{"formula": "monoclinic K2LaLuTe4", "sg": "C2/m", "xc": "HSE06@PBE", "calculated band gap [eV]": 1.99}
{"formula": "monoclinic W2Mo2SeTe7", "sg": "Pm", "case": "-1.5% strain applied along the [010] axis", "xc": "GLLB-SC", "calculated band gap [eV]": 1.13}
{"formula": "2H-tin disulfide", "sg": "P-3m1", "case": "+2% biaxial strain parallel to (0001)", "xc": "HSE06@PBE", "calculated band gap [eV]": 1.81, "observed": "unstrained SnS2 (2H polytype, hexagonal layered, P-3m1): band gap 2.48 eV (single crystal, 0 K, FTIR optical absorption)"}
{"formula": "orthorhombic CoFe", "sg": "Cmmm", "xc": "rSCAN", "calculated band gap [eV]": 0.00, "observed": "CoFe (phase not stated): band gap 0 eV (metallic, no gap)"}
{"formula": "Li2TaNbO6", "sg": "C2/c", "xc": "HSE06@PBE", "calculated band gap [eV]": 5.81}
{"formula": "tetragonal NaCa2LaTi4O12", "sg": "P-42m", "case": "+1.6% equibiaxial strain in (100), other strain components zero", "xc": "HSE06+D3(BJ)-ATM", "calculated band gap [eV]": 3.27}
{"formula": "cubic SrTiO3", "sg": "Pm-3m", "case": "at 10 GPa", "xc": "HSE06", "calculated band gap [eV]": 3.48, "observed": "SrTiO3 (Pm-3m) at ambient pressure: band gap 3.2 eV (298 K)"}
{"formula": "PtSn3P2", "sg": "P1", "xc": "r²SCAN", "calculated band gap [eV]": 0.00}
{"formula": "Ag6CTe", "sg": "P-6m2", "xc": "PBE+rVV10L", "calculated band gap [eV]": 0.00}
{"formula": "rock-salt indium phosphide", "xc": "rSCAN", "calculated band gap [eV]": 0.00, "observed": "InP (phase not stated): band gap 1.42 eV (direct, at low temperature)"}
{"formula": "cubic cadmium fluoride", "case": "-1% biaxial strain parallel to (111)", "xc": "GGA-PBE", "calculated band gap [eV]": 2.89, "observed": "unstrained CdF2 (Fm-3m): band gap 8.0 eV (approximate value)"}
{"formula": "rhombohedral SrGa2HfO6", "sg": "R32", "xc": "HSE06@PBE", "calculated band gap [eV]": 5.05}
{"formula": "tetragonal Pb2HfSnO6", "sg": "P4/mmm", "xc": "LDA", "calculated band gap [eV]": 2.43}
{"formula": "cubic ThFe2", "sg": "Fd-3m", "case": "in the unit cell of ThOs2", "xc": "LDA", "calculated band gap [eV]": 0.00}
{"formula": "ilmenite-type LiNbO3", "sg": "R-3", "xc": "GGA-PBEsol", "calculated band gap [eV]": 3.95, "observed": "LiNbO3 (R3c): band gap 4.0 eV (approximate)"}
{"formula": "rhombohedral SnGeSe2", "sg": "R-3m", "case": "-1% biaxial strain parallel to (0001)", "xc": "HSEsol", "calculated band gap [eV]": 0.00}
{"formula": "rhombohedral Ga4Ge", "sg": "R-3m", "xc": "r²SCAN", "calculated band gap [eV]": 0.25}
{"formula": "Pt3NiGeSi3", "sg": "Pm", "case": "+1% uniaxial strain along [100]", "xc": "r²SCAN", "calculated band gap [eV]": 0.00}
{"formula": "hexagonal WReS2Te2", "sg": "P-6m2", "xc": "vdW-DF-C09", "calculated band gap [eV]": 0.00}
{"formula": "trigonal InGaPAs", "sg": "P3m1", "case": "-3% strain applied along the [0001] axis", "xc": "GGA-PBE", "calculated band gap [eV]": 0.26}
{"formula": "trigonal YNaOS", "sg": "P3m1", "xc": "GGA-PBEsol", "calculated band gap [eV]": 3.22}
{"formula": "hexagonal lanthanum oxide (La2O3)", "sg": "P6/mmm", "case": "initialized in the P321 phase", "xc": "HSE06@PBE", "calculated band gap [eV]": 2.90, "observed": "La2O3 (P-3m1): band gap 5.4 eV (single crystal, optical absorption edge)"}
{"formula": "Mg3S2Se", "sg": "P-6m2", "xc": "GW (G0W0 from PBE)", "calculated band gap [eV]": 3.11}
{"formula": "monoclinic In5AlP6", "sg": "Cm", "case": "-3% [001] uniaxial strain, lateral dimensions fixed", "xc": "HSE06@PBE", "calculated band gap [eV]": 1.75}